First-principles data

1. CaMo2O4 (I41/amd), +3.6% uniaxial strain along [100]: r2SCANh calculated VBM–CBM gap 1.80 eV
2. Ca5B3O9F (No. 8), at 8 gigapascals: DFT-r2SCAN unit-cell edge length a 7.964 angstrom, cell length b 15.65 angstrom, unit-cell parameter c 3.438 angstrom, ρ_calc 3.123 g/cm^3, mean distance to the closest neighbouring atom 1.662 angstrom, shortest F–X distance (X in the first shell) 2.304 angstrom [observed: Ca5B3O9F (Cm): a = 8.129, b = 16.051, c = 3.539 Å (diffraction structure determination, on the paper's own axes)]